Simulation summary

## trigonal BAl3SbAs3 (P3m1, no. 156)
PET-OMat-S (machine-learned potential) results
lowest zone-center optical phonon frequency (negative if imaginary): 44.49 1/cm

## cubic manganese monogermanide (Pm-3m, no. 221)
LDA results
electronic DOS in a window of about ±0.2 eV centered on the Fermi energy: 1.165 states/eV per atom
Fermi-surface average of vF: 2.773 10⁵ m/s
electron spin polarization in an energy window around EF: -41.67 %
maximum local spin moment: 0.712 Bohr magnetons
measured: MnGe (B20, P213): ordered moment 1.81 μB (for Mn, neutron powder diffraction)

## orthorhombic Pt-Ga compound Pt5Ga3 (Pbam, no. 55), -1% axial strain in the [001] direction
r2SCAN+SOC results
computed Eg: 0.00 eV

## Cs2I3BrF2 (I4mm)
HSE results
computed Eg: 2.41 eV

## cubic ordered Zr0.5Ti0.5Co (Fm-3m, no. 225)
r²SCAN results
net magnetization: 0.46 μ_B/atom

## rhombohedral Nb-Co-Al compound Nb3Co3Al2 (R32, no. 155)
MACE-MPA-0 (machine-learned potential) results
remark: without LO-TO splitting
ω_max(Γ): 297 1/cm

## orthorhombic yttrium lutetium oxide (YLuO3) (Pnma, no. 62), (100) plane strained biaxially by +3%, remaining dimensions unchanged
GGA-PBEsol results
strain energy: 22.85 meV atom⁻¹
mean in-plane normal stress in the tension-positive convention: 9.002 GPa

## GaBPAs (R3m), +2.4% biaxial strain in the (0001) plane, other dimensions held
PET-MAD-S 1.6 (machine-learned potential) results
lowest zone-center optical phonon frequency (negative if imaginary): 106.4 1/cm

## orthorhombic cadmium calcium oxide (Cd3CaO4) (Cmmm, no. 65), using the Sr3CaO4 cell parameters
r²SCAN results
avg. NN distance rNN: 2.533 Å
average Cd-site bond length (6 nearest neighbors): 2.543 Å

## Sc5Al (P-62m)
GGA-PBEsol results
computed Eg: 0.00 eV

## hexagonal Au-Sn compound Au2Sn3 (P63/mmc, no. 194)
r²SCAN results
mean atomic volume: 24.4 A^3/atom

## NiAu5 (P2/m)
GGA-PBEsol results
D_calc: 17.82 g/cc
avg. NN distance rNN: 2.782 Å
a: 4.033 Å
lattice constant b: 4.035 Å
unit-cell edge length c: 6.290 Å
β (conventional cell): 108.3 degrees

## LaOsAl4 (Pmma)
PET-OMat-S (machine-learned potential) results
remark: without LO-TO splitting
ω_max(Γ): 469 1/cm

## rhombohedral tantalum chromium carbide (Ta4Cr3C7) (R3, no. 146), 120° spin configuration
AM05 results
electronic DOS in a window of about ±0.4 eV centered on the Fermi energy: 0.458 states/eV per atom
maximum local spin moment: 0.002 Bohr magnetons

## orthorhombic Ti-Mn-Ru compound Ti4Mn3Ru (Pmmm, no. 47), ε_biax = -0.8% in the (001) plane
GGA-PBEsol results
net magnetization: 0.20 μ_B/atom

## trigonal sodium strontium oxide (Na2SrO2) (P-3m1, no. 164)
BLYP results
modulus of rigidity (Hill average): 40.72 GPa
Young's modulus (Voigt–Reuss–Hill average): 99.60 GPa
c11: 120.3 GPa
c12: 36.36 GPa
c13: 35.21 GPa

## Ti12Cu3Ni (I4/mmm)
HSE12s results
electronic DOS in a window of about ±0.4 eV centered on the Fermi energy: 0.773 states/eV per atom

## orthorhombic AgBiSb2Te4 (Fmmm, no. 69)
r2SCAN+D3(BJ) results
mean atomic volume: 29.9 A^3/atom

## orthorhombic yttrium tantalate (Cmc21, no. 36)
optPBE-vdW results
E_form: -3.45 eV atom⁻¹
measured: YTaO4 (M' monoclinic, P2/c): formation enthalpy -3.571 eV/atom (powder, 298 K, oxide melt solution calorimetry with literature oxide enthalpies)

## tetragonal calcium hafnium oxide (Ca2HfO4) (I4/mmm, no. 139)
r²SCAN results
avg. NN distance rNN: 2.081 Å
a: 4.053 Å
unit-cell edge length c: 12.05 Å
average Hf-site bond length (6 nearest neighbors): 2.042 Å

## trigonal hafnium tungsten sulfide (HfW2S8) (P-3m1, no. 164)
PET-OMAD-S+D3(BJ) (machine-learned potential) results
lowest zone-center optical phonon frequency (negative if imaginary): 44.28 1/cm

## trigonal Sr2SeI2 (P-3m1, no. 164)
r2SCAN+rVV10 results
absorption edge at α = 10 μm⁻¹: 3.965 eV
reflectance R at λ = 589 nm: 12.96 %
real part of the complex refractive index at 589 nm: 2.125
imaginary refractive index (589 nm): 0.000
real part of the complex refractive index at 193 nm: 2.359
imaginary refractive index (193 nm): 1.431

## MoPd8 (I4/mmm)
GGA-PBEsol results
mean atomic volume: 14.5 A^3/atom

## monoclinic Sc4AsSe4 (C2/m, no. 12), using the Sc4AsTe4 cell parameters
r²SCAN results
avg. NN distance rNN: 2.769 Å
average distance from the Se site to the atoms in its nearest-neighbour shell: 2.846 Å

## monoclinic potassium bismuth niobium selenide (KBi2NbSe6) (C2/m, no. 12)
SevenNet-0 (machine-learned potential) results
mean atomic volume: 31.3 A^3/atom

## monoclinic tantalum titanium platinum selenide (TaTiPtSe6) (Cm, no. 8), at 0.5 gigapascals
r2SCAN+rVV10 results
a: 13.47 Å
lattice constant b: 3.589 Å
unit-cell edge length c: 8.658 Å
D_calc: 7.448 g/cc
avg. NN distance rNN: 2.520 Å
min. Ti–1NN distance: 2.523 Å

## tetragonal Pt-Cu compound Pt5Cu3 (P4/mmm, no. 123)
MACE-MPA-0 (machine-learned potential) results
incompressibility: 198 GPa

## Sr2AgSb (Fm-3m)
PET-OMat-S (machine-learned potential) results
longitudinal wave velocity of the polycrystalline aggregate: 3.356 km/s
speed of sound (shear waves, polycrystal): 1.962 km/s
Debye temperature from elastic constants: 204.4 K

## tetragonal Sn-Hg-Bi compound Sn2HgBi2 (I4/mmm, no. 139)
r²SCAN results
E_form: 0.15 eV atom⁻¹

## Cu3AuAg2Zn8 (Pm), at 5 GPa
r²SCAN results
remark: doubtful: the cells may differ in a second way, such as a distortion that only some of them made, so their differences needn't come from the stated change
mean atomic volume: 13.6 A^3/atom

## Cd2OTe (I-42d), -1.5% biaxial strain in the (100) plane
PET-OMAD-S (machine-learned potential) results
mean atomic volume: 23.2 A^3/atom

## hexagonal Pd-Cd compound Pd2Cd (P63/mmc, no. 194)
GGA-PBEsol results
mean atomic volume: 16.0 A^3/atom